Simulation summary

CaTiF₆ (001) surface in Fm3̄m, 8.2-Å-thick slab by hybrid DFT (HSE06) => theoretical minimum vertical band gap 7.114 eV
Cu₂SiS₃ (100) surface in Imm2, 10.9-Å-thick slab by HISS => theoretical minimum vertical band gap 2.091 eV [experiment: bulk Cu2SiS3 (Cc): band gap 2.56 eV (powder)]
Tl₅F₃Br₂ (010) surface in C2/m, 4.3-Å-thick slab by hybrid DFT (HSE06) => theoretical minimum vertical band gap 4.261 eV
TlO₄Br in Pnma by r2SCAN+rVV10 => theoretical minimum vertical band gap 3.704 eV